First-principles data

ordered ReSSe₀.₅Te₀.₅, atomically thin sheet, on the lattice of W2S2SeTe / WC / density of states within about 0.2 eV of the Fermi energy: 0.397 states/eV per atom
RhGa2Al6 [P-62m] / HSE03+SOC / density of states within about 0.2 eV of the Fermi energy: 0.223 states/eV per atom
Nb [Fd3̄m, #227] / HSE06 / density of states within about 0.2 eV of the Fermi energy: 0.799 states/eV per atom / G_H: 46.45 GPa / VRH-averaged elastic modulus E: 128.6 GPa / ΔE vs. BCC: 123.2 meV per atom / Voigt-Reuss-Hill Poisson ratio ν_VRH: 0.385 / longitudinal wave speed c_L in a polycrystal: 5.453 km s⁻¹; vs lab value: Nb (Im-3m): shear modulus 37.1 GPa (polycrystal, ultrasonic interferometry), longitudinal speed of sound 5068 m/s (293 K); Nb (bcc, Im-3m): Young's modulus 104.9 GPa, Poisson's ratio 0.397 (298 K)
β-WB [Cmcm, #63], -0.8% uniaxial strain along [010] / HSE06 / density of states within about 0.2 eV of the Fermi energy: 0.309 states/eV per atom / Fermi velocity averaged over the Fermi surface: 8.113 10⁵ m/s / energy relative to the unstrained structure: 0.866 meV per atom / uniaxial stress (tension positive): -3.366 GPa
Y₂Co₅P₂ [P4/mmm, #123], -1.5% biaxial strain in the (001) plane / MGGAC / density of states within about 0.2 eV of the Fermi energy: 0.351 states/eV per atom / spin polarization near E_F: 5.93 % / maximum spin magnetic moment on a single atom: 1.425 Bohr magnetons
ordered In₀.₂₅Ga₀.₂₅Al₀.₅Sb [P222, #16] / HSE06 / density of states within about 0.2 eV of the Fermi energy: 0.300 states/eV per atom
V₃Al [Pm3̄n, #223] / WC (remark: doubtful: the cell's symmetry or starting geometry may have kept it from a lower structure) / density of states within about 0.2 eV of the Fermi energy: 1.976 states/eV per atom
YFeIn [C2/m, #12], at 6 GPa / r2SCAN / density of states within about 0.2 eV of the Fermi energy: 0.664 states/eV per atom / spin polarization near E_F: -12.27 % / maximum spin magnetic moment on a single atom: 1.504 Bohr magnetons
Pd2Ni3In2 [C2/m], +1.5% shear strain between [100] and [010] / r2SCAN / density of states within about 0.2 eV of the Fermi energy: 0.668 states/eV per atom / energy relative to the unstrained structure: 0.634 meV per atom / shear stress: 0.956 GPa
WFeIr2 [P4/mmm], on the lattice of NbFeIr2 / r2SCAN+SOC / density of states within about 0.2 eV of the Fermi energy: 0.508 states/eV per atom / maximum spin magnetic moment on a single atom: 2.615 Bohr magnetons / maximum absolute local orbital moment: 0.098 Bohr magnetons
PtFe₂CoNi [P4mm, #99] / HISS / density of states within about 0.2 eV of the Fermi energy: 0.271 states/eV per atom / spin polarization near E_F: -19.41 % / maximum spin magnetic moment on a single atom: 3.441 Bohr magnetons
Zr6FeBi2 [P-62m] / r2SCAN / density of states within about 0.2 eV of the Fermi energy: 0.921 states/eV per atom